Simulation summary

- L12 PbPt₃ (Pm3̄m): PBE C44 56.90 GPa, VRH Poisson's ratio 0.377, speed of sound (longitudinal, polycrystalline) 3.575 km/s, aggregate shear-wave velocity VS 1.591 km/s, Debye temperature from elastic wave velocities 204.5 K
- tetragonal TlS (I4/mcm): LDA (remark: doubtful) C44 11.76 GPa, VRH Poisson's ratio 0.316, speed of sound (longitudinal, polycrystalline) 2.674 km/s, aggregate shear-wave velocity VS 1.386 km/s, Debye temperature from elastic wave velocities 159.7 K
- ordered W₀.₅Mo₀.₅STe (P6̄m2): PBE+D3(BJ) (remark: doubtful) C44 25.76 GPa, VRH Poisson's ratio 0.188
- wurtzite CdTe (P63mc), started as Cmc21: Stillinger-Weber (force field) C44 14.13 GPa, relative energy vs. the wurtzite polymorph 0.00 meV per atom, VRH Poisson's ratio 0.269, speed of sound (longitudinal, polycrystalline) 2.894 km/s, aggregate shear-wave velocity VS 1.628 km/s, Debye temperature from elastic wave velocities 165.8 K; vs experiment: CdTe (F-43m): Debye temperature = 164 K (from elastic constants); CdTe (zincblende, F-43m): Poisson's ratio = 0.41, longitudinal speed of sound = 3.4 km/s (300 K), transverse speed of sound = 1.7 km/s (300 K)
- ordered Mg₀.₅Zn₀.₅SiO₃ (R3): SevenNet-l3i5 (machine-learned potential) C44 58.39 GPa, VRH Poisson's ratio 0.288, speed of sound (longitudinal, polycrystalline) 8.390 km/s, aggregate shear-wave velocity VS 4.576 km/s, Debye temperature from elastic wave velocities 725.5 K
- Zr3Si3N8 (P-6): MACE-MPA-0 (machine-learned potential) C44 19.75 GPa, VRH Poisson's ratio 0.434
- Th2Pd (I4/mcm): MACE-MPA-0 (machine-learned potential) C44 30.78 GPa, VRH Poisson's ratio 0.356, speed of sound (longitudinal, polycrystalline) 3.115 km/s, aggregate shear-wave velocity VS 1.473 km/s, Debye temperature from elastic wave velocities 165.5 K
- Pd₂ThGe₂ (I4/mmm): SevenNet-0 (machine-learned potential) C44 12.88 GPa, VRH Poisson's ratio 0.427, speed of sound (longitudinal, polycrystalline) 3.831 km/s, aggregate shear-wave velocity VS 1.369 km/s, Debye temperature from elastic wave velocities 172.6 K
- ordered ScAl₀.₅Ga₀.₅Sb₂ (P4/mmm): PET-MAD-S 1.6 (machine-learned potential) C44 10.45 GPa
- Al₂GaSb₃ (I4̄m2): PET-OMat-S (machine-learned potential) C44 36.61 GPa
- InGa3Se2S2 (P3m1): PET-OMAD-S+D3(BJ) (machine-learned potential) C44 12.11 GPa
- PbGe2C3 (P3m1): PET-OMat-S (machine-learned potential) C44 82.61 GPa, VRH Poisson's ratio 0.208, speed of sound (longitudinal, polycrystalline) 5.857 km/s, aggregate shear-wave velocity VS 3.556 km/s, Debye temperature from elastic wave velocities 481.5 K
- Al₃PAs₂ (P6₃mc): GFN1-xTB (tight binding) C44 24.82 GPa, VRH Poisson's ratio 0.302, Vickers hardness HV from an empirical formula 4.682 GPa, speed of sound (longitudinal, polycrystalline) 5.701 km/s, aggregate shear-wave velocity VS 3.034 km/s, Debye temperature from elastic wave velocities 362.9 K
- Zr₄Zn₃SnO₁₂ (Im3̄): PBEsol C44 62.48 GPa, VRH Poisson's ratio 0.324, speed of sound (longitudinal, polycrystalline) 7.049 km/s, aggregate shear-wave velocity VS 3.594 km/s, Debye temperature from elastic wave velocities 523.4 K
- Sn₃Ge₂Si (P3m1): PET-OMat-S (machine-learned potential) C44 23.10 GPa, VRH Poisson's ratio 0.263, Vickers hardness HV from an empirical formula 3.836 GPa, speed of sound (longitudinal, polycrystalline) 3.990 km/s, aggregate shear-wave velocity VS 2.262 km/s, Debye temperature from elastic wave velocities 242.3 K
- InAlP2 (P3m1): PET-OMat-S (machine-learned potential) C44 32.83 GPa, VRH Poisson's ratio 0.267, Vickers hardness HV from an empirical formula 5.733 GPa, speed of sound (longitudinal, polycrystalline) 5.762 km/s, aggregate shear-wave velocity VS 3.248 km/s, Debye temperature from elastic wave velocities 375.6 K
- Nb₅CN₄ (R3̄m): PET-MAD-S 1.6 (machine-learned potential) C44 144.3 GPa, VRH Poisson's ratio 0.352, speed of sound (longitudinal, polycrystalline) 6.968 km/s, aggregate shear-wave velocity VS 3.329 km/s, Debye temperature from elastic wave velocities 501.3 K
- rock-salt ZrN (Fm-3m): PBEsol C44 120.3 GPa, VRH Poisson's ratio 0.256, speed of sound (longitudinal, polycrystalline) 8.062 km/s, aggregate shear-wave velocity VS 4.617 km/s, Debye temperature from elastic wave velocities 670.7 K; vs experiment: C44 = 138 GPa (295 K, neutron scattering), Poisson's ratio = 0.25, Debye temperature = 515 K (calorimetric)
- BiKO₂ (R3̄m): SevenNet-0 (machine-learned potential) C44 24.00 GPa, VRH Poisson's ratio 0.271, speed of sound (longitudinal, polycrystalline) 3.910 km/s, aggregate shear-wave velocity VS 2.193 km/s, Debye temperature from elastic wave velocities 277.1 K
- ordered AlTe₀.₂₅Se₀.₅S₀.₂₅ (P3m1): MACE-MPA-0+D3(BJ) (machine-learned potential) C44 10.28 GPa, VRH Poisson's ratio 0.277
- Pb3ZrTi2O9 (P4mm): SevenNet-0 (machine-learned potential) C44 31.37 GPa
- GaAuGeSe₄ (I4̄): PET-OMat-S+D3(BJ) (machine-learned potential) C44 27.27 GPa
- AuPtFe₆ (P4/mmm): EAM (force field) C44 77.17 GPa
- ordered InGa₀.₅Al₀.₅O₃ (P6̄m2): SevenNet-l3i5 (machine-learned potential) C44 95.68 GPa